Within B3LYP, antifluorite Mg<sub>2</sub>Si ((110)-plane biaxial strain: +1.5%) is found to have a volume of 22.0 Å³ per atom. Measurements on unstrained Mg2Si (Fm-3m) find a volume of 21.22 Å³/atom (diffraction). Within HSE06, tetragonal Ti<sub>2</sub>CuIn [P4/mmm] is found to have a density of states within about 0.2 eV of the Fermi level of 0.434 states/eV per atom and a spin polarisation near the Fermi level of 15.82 %. Within OFR2, monoclinic InGa<sub>3</sub>PSb<sub>3</sub> [Cm] is found to have a density of states within about 0.2 eV of the Fermi level of 0.393 states/eV per atom. tetragonal Ti<sub>4</sub>NiAl [I422] was studied in MACE-MPA-0 (machine-learned potential), where its energy of formation equals -0.18 eV per atom. Within PBEsol, Tl2PbI3Cl [Cm] is found to have a transverse speed of sound in a polycrystal of 0.718 km/s and an elastic Debye temperature of 69.50 K. tetragonal Ca<sub>2</sub>TeO [P4/mmm] was studied in WC (remark: doubtful: it includes the strain energy of another functional's geometry), where its energy of mixing from CaO and CaTe in the Fm-3m structure equals 709.6 meV/atom. hexagonal Ru<sub>7</sub>Ir [P-6m2] was studied in r2SCAN+SOC, where its volume equals 13.6 Å³ per atom. Within PET-OMat-S+D3(BJ) (machine-learned potential), rhombohedral NaAg<sub>2</sub>ScCl<sub>6</sub> [R-3] (uniaxial [1-100] strain of -2%) is found to have a volume of 23.3 Å³ per atom. orthorhombic In<sub>4</sub>GaP<sub>4</sub>Sb [Imm2] (at 4.5 gigapascals) was studied in HSE06, where its lowest optical phonon at the zone centre (negative if imaginary) equals 33.65 cm⁻¹. cubic MnGa<sub>4</sub> [Im-3m] was studied in TPSS, where its density of states within about 0.4 eV of the Fermi level equals 0.326 states/eV per atom and its largest spin moment on one atom equals 1.302 μB. Experimentally, MnGa4 (Im-3m) has an ordered moment of 0.8 μB (for Mn, at 1.5 K, by neutron powder diffraction, on a polycrystal). rhombohedral Pb<sub>3</sub>HgSTe<sub>3</sub> [R3m] was studied in PET-MAD-S 1.6 (machine-learned potential), where its lowest optical phonon at the zone centre (negative if imaginary) equals 30.86 cm⁻¹. Within HSE06, CuIn2Cl4 [C2/m] is found to have a theoretical band gap of 0.00 eV. Within rVV10, rhombohedral Sc<sub>4</sub>SSe<sub>3</sub>Te<sub>2</sub> [R3m] is found to have an energy of formation of -1.52 eV per atom. Within MACE-MPA-0 (machine-learned potential), B2 PdAl [Pm-3m] (remark: without LO-TO splitting) is found to have a top optical phonon of 210 cm⁻¹. Within HSE06, ScPdCuSn [F-43m] is found to have a volume of 17.0 Å³ per atom. Within PBEsol, monoclinic K<sub>3</sub>La<sub>2</sub>TbS<sub>6</sub> [C2/m] is found to have a mean distance from Tb to its 6 nearest neighbours of 2.765 Å and a mean distance from La to its 6 nearest neighbours of 2.871 Å. Within PBEsol, orthorhombic Pd<sub>2</sub>Al [Cmc2<sub>1</sub>] (remark: without LO-TO splitting) is found to have a top optical phonon of 335 cm⁻¹. tetragonal Y<sub>2</sub>PtCu [P4/mmm] was studied in r2SCAN, where its resistivity from phonons at 300 K (in the basal plane) equals 21.48 μΩ cm, its resistivity from phonons at 300 K (along c) equals 16.79 μΩ cm, its electron-phonon coupling constant λ equals 0.588 and its electrons' mean free path at 300 K equals 5.393 nm. Within r2SCAN, orthorhombic Sr<sub>4</sub>SiGeO<sub>8</sub> [F222] is found to have a volume of 15.6 Å³ per atom. tetragonal BaMgGa<sub>2</sub>Al [I-4m2] was studied in PBEsol, where its volume equals 23.2 Å³ per atom. Within optB86b-vdW, monoclinic Pb<sub>3</sub>GeSSe<sub>3</sub> [Cm] (lattice parameters set to Pb<sub>3</sub>SnSSe<sub>3</sub> values) is found to have a theoretical band gap of 0.66 eV. hexagonal TaIrCo [P6<sub>3</sub>/mmc] was studied in MACE-MPA-0 (machine-learned potential) (remark: without LO-TO splitting), where its top optical phonon equals 233 cm⁻¹. Within MACE-MPA-0 (machine-learned potential), triclinic Bi<sub>2</sub>Sb<sub>4</sub>O<sub>8</sub>Se [P-1] is found to have a shear modulus (Hill average) of 9.58 GPa, a Young's modulus (Hill average) of 21.43 GPa, a Poisson's ratio (Hill average) of 0.118, a longitudinal speed of sound in a polycrystal of 1.940 km/s, a transverse speed of sound in a polycrystal of 1.277 km/s and an elastic Debye temperature of 151.0 K. Within HSE06, monoclinic GaAlB<sub>2</sub>As<sub>3</sub>P [Pm] is found to have an energy of formation of -0.15 eV per atom.